Simulation summary

CuAu-ordered Ga2AsSb in P-4m2, -1% uniaxial strain along [001] by PBE → ⟨ε⊥⟩ 0.308 %
Ge2HfSnO6 in P4/m by PBEsol (remark: doubtful) → orientationally averaged effective hole mass (harmonic average) 6.250 m_e
In5B2P4As3 in R3m by PBE → ΔEf 0.15 eV atom⁻¹
MoP in P-6m2, at 5 GPa by MACE-MPA-0 (machine-learned potential) → cell volume per atom 13.9 Å³ per atom [measured: MoP (P-6m2) at ambient pressure: volume = 14.35 Å³/atom (diffraction)]
CsCu4As3 in P4/mmm by PET-OMat-S (machine-learned potential) → compression modulus 37 GPa
PbMgS2 in R3m, on the lattice of PbCdS2 by PBE → calculated band gap 1.18 eV
CoB in Pnma, +1.6% biaxial strain in the (001) plane by LDA (remark: doubtful) → average DOS within approximately ±0.2 eV of the Fermi level 0.192 states/eV per atom
CoNiGeSi in P21, +2% biaxial strain in the (001) plane, other dimensions held by PBE → mean distance to the closest neighbouring atom 2.387 Å, shortest bond length from Ge to its first coordination sphere 2.405 Å, longest Ge–X distance (X = first-shell neighbor) 2.945 Å
AlGaSe2Te in R3m by r2SCAN+D3(BJ)-ATM → calculated band gap 0.00 eV
Zn3SeTe2 in C2221 by Stillinger-Weber (force field) → compression modulus 69 GPa
CaLa2HfO6 in P21/c by PBE → cell volume per atom 14.7 Å³ per atom
ordered Hf0.5Zr0.5N in P4/mmm by PBE → cell volume per atom 11.9 Å³ per atom
In2S2Se in Cc, biaxially strained by -1.5% in the (001) plane by PBEsol → strain energy 4.872 meV per atom, average of the two in-plane principal stresses (tension taken as positive) -2.121 GPa
GeBi2Te4 in R3m by rev-vdW-DF2 → ΔEf -0.17 eV atom⁻¹ [measured: GeBi2Te4 (R-3m): formation enthalpy = -114 kJ/mol]
ZrZn3 in Pm-3m, on the lattice of ZrHg3 by PBEsol → mean distance to the closest neighbouring atom 3.090 Å, average distance from the Zn site to its 12 nearest neighbors 3.090 Å
MgCdW2O6 in Pmn21, -3.6% biaxial strain in the (010) plane, other dimensions held by PBEsol (remark: doubtful: the average over energy may be far from the value at the Fermi level itself, and can even change the other way) → average DOS within approximately ±0.4 eV of the Fermi level 0.339 states/eV per atom
ordered In0.75Ga0.25Te0.5Se0.5 in P3m1 by B3LYP → calculated band gap 1.00 eV
GeHfO4 in Cmmm by PBE0 → calculated minimum direct energy gap 3.714 eV
CoAgCu2 in C2/m, biaxially strained by +1% in the (001) plane by PBE → cell volume per atom 13.4 Å³ per atom
Rb4PtPdC4 in P-3m1, -1.5% biaxial strain in the (0001) plane by PET-MAD-S 1.6 (machine-learned potential) → strain energy 2.516 meV per atom, average of the two in-plane principal stresses (tension taken as positive) -1.078 GPa
Ga2CS in P3m1, biaxially strained by +3% in the (0001) plane by GW (G0W0 from LDA) → calculated minimum direct energy gap 1.438 eV
MgN2 in I4/mmm by r²SCAN (remark: without LO-TO splitting) → highest phonon wavenumber at q = 0 (without LO–TO splitting) 1533 cm^-1
ordered InSb0.25As0.75 in P-43m by PBEsol → compression modulus 52 GPa
GeScSbSe2Te2 in I-4m2, +1.2% uniaxial strain along [001] by r²SCAN (remark: doubtful) → average DOS within approximately ±0.2 eV of the Fermi level 0.112 states/eV per atom
Ag2ClBr in Imma by PET-MAD-S 1.6 (machine-learned potential) → cell volume per atom 22.9 Å³ per atom
Pt in Fm-3m by PBE → compression modulus 250 GPa [measured: bulk modulus = 277 GPa (fcc)]
PtS2, sheet, +2.4% biaxial strain in its plane by PET-MAD-S 1.6+D3(BJ) (machine-learned potential) → strain energy 13.52 meV per atom, average in-plane stress σ2D (+ tensile, − compressive) 2.465 N/m
K2Ni5Sn3 in I4/mmm by PBE → unit-cell parameter a 4.404 Å, unit cell dimension c 21.72 Å
ordered In0.75Ga0.25As0.5Sb0.5 in Cm, biaxially strained by +2.4% in the (010) plane by PBEsol → strain energy 9.876 meV per atom, average of the two in-plane principal stresses (tension taken as positive) 2.321 GPa
VTe2, free-standing 2D crystal by PBE (remark: doubtful) → net spin moment 0.22 μB/atom
LiLaCdP2 in Pmmm by AM05 → ΔEf -0.79 eV atom⁻¹
ordered In1.5Al0.5O3 in R3 by HSE06@PBE → calculated band gap 3.35 eV